crystal & symmetry & case & measured & functional & remark & result \\
\hline
AuCu$_2$Zn$_3$ & P4/mmm & - & - & DFT (PBEsol) & - & E$_f$ -0.13 eV/atom \\
GaLaNi$_2$ & P6$_3$/mmc & - & - & HSE06 hybrid DFT & - & computed electronic band gap 0.00 eV \\
AgO$_2$Sc & P6$_3$/mmc & at a pressure of 4 GPa & - & MS2 & - & average volume per atom 13.5 Å³/atom \\
AsB$_2$P & Pmc2$_1$ & - & - & r²SCAN-L & - & computed electronic band gap 1.02 eV \\
C$_4$K$_3$N$_4$Na & Pm & - & - & DFT (PBEsol) & - & highest Γ-point phonon frequency of the simulation cell 2105 cm-1 \\
I$_3$Rb$_2$Tl & Immm & under biaxial strain of +1.5% in the (001) plane & - & r2SCAN meta-GGA & - & computed electronic band gap 3.80 eV \\
GaNb$_2$P & R-3m & - & - & PET-MAD-S 1.6 (machine-learned potential) & - & average volume per atom 17.0 Å³/atom \\
Au3AgZn4 & R-3m & at 20 GPa & - & AM05 & - & density of states within about 0.2 eV of the Fermi energy 0.217 states/eV per atom \\
Pb$_2$SSe$_3$ & Pm & - & - & DFT (PBEsol) & - & m$_e$* 0.49 m_0 \\
AgGaHg$_2$Se$_4$ & I-42m & - & - & r2SCAN meta-GGA & doubtful: the gap is so narrow that the bands may be crossed or inverted & computed electronic band gap 0.02 eV \\
Co2Ni2GeSi & P4mm & - & - & DFT (PBEsol) & - & density of states within about 0.2 eV of the Fermi energy 1.181 states/eV per atom; spin polarization near the Fermi level -36.88 %; largest local magnetic moment (spin contribution) 0.342 Bohr magnetons \\
Al$_4$NiRhRu$_2$ & Pmm2 & -3% [100] uniaxial strain & - & optB86b-vdW & - & average volume per atom 12.9 Å³/atom \\
BiCu$_4$Sn & F-43m & - & - & DFT (PBEsol) & - & average volume per atom 15.9 Å³/atom \\
CaTlCsBrI$_3$ & Imm2 & - & - & MACE-MPA-0 (machine-learned potential) & - & E$_f$ -1.54 eV/atom \\
A15 Nb$_3$Rh & - & - & - & DFT (PBEsol) & - & density of states within about 0.2 eV of the Fermi energy 0.774 states/eV per atom; polycrystalline shear modulus in the Voigt-Reuss-Hill approximation 92.67 GPa; Young's modulus E in the Hill approximation 243.7 GPa; single-crystal elastic constant C11 411.6 GPa; single-crystal elastic constant C12 123.6 GPa; single-crystal elastic constant C44 68.49 GPa \\
2H-molybdenum ditelluride & P6$_3$/mmc & +4.5% shear deformation between [1-100] and [0001] & MoTe2 (P63/mmc): smallest direct gap = 1.06 eV (roughly, as the A exciton's energy, at an unstated temperature, by spectroscopic ellipsometry, on exfoliated multilayer flakes) & rVV10 & - & computed minimum direct band gap 0.905 eV \\
AlAsGa$_3$PSb$_2$ & Pm & - & - & PET-MAD-S 1.6 (machine-learned potential) & - & E$_f$ -0.36 eV/atom \\
BMgN$_2$Na & I-4m2 & -2.25% [001] uniaxial strain & - & SevenNet-l3i5 (machine-learned potential) & - & E$_{strain}$ 1.437 meV atom⁻¹; σ$_{uniaxial}$ (tensile > 0) -1.315 GPa \\
In$_2$SSnTe$_2$ & P3m1 & - & - & SOGGA11 & - & density of states within about 0.2 eV of the Fermi energy 0.437 states/eV per atom \\
Al$_3$AsP$_2$ & C222 & - & - & DFT (PBEsol) & without LO-TO splitting & highest Γ-point phonon frequency 436 cm-1 \\
Mg3Zn3S4Te2 & P3m1 & - & - & DFT-LDA & doubtful: the cell isn't fully relaxed & computed electronic band gap 0.02 eV \\
Pt$_3$V$_2$Zn & P4/mmm & +0.75% [001] uniaxial strain & - & r2SCAN meta-GGA & - & lattice parameter along the a axis 2.723 Å; c-axis lattice parameter 11.42 Å; mass per unit volume 14.76 g/cm^3; mean NN distance 2.686 Å; shortest Pt nearest-neighbour distance 2.668 Å; largest Pt–ligand distance in the first coordination shell 2.730 Å \\
Cu$_2$O$_3$Pb & Cmmm & - & - & r²SCAN+rVV10 & - & density of states within about 0.2 eV of the Fermi energy 0.322 states/eV per atom \\
Sc$_2$Zn$_3$Zr & P4/mmm & - & - & MACE-MPA-0 (machine-learned potential) & - & single-crystal elastic constant C44 69.93 GPa; Poisson's ratio (Hill) 0.250; longitudinal wave velocity of the polycrystalline aggregate 4.834 km/s; transverse elastic wave velocity in the polycrystal 2.790 km/s; Debye characteristic temperature from elastic data 348.4 K \\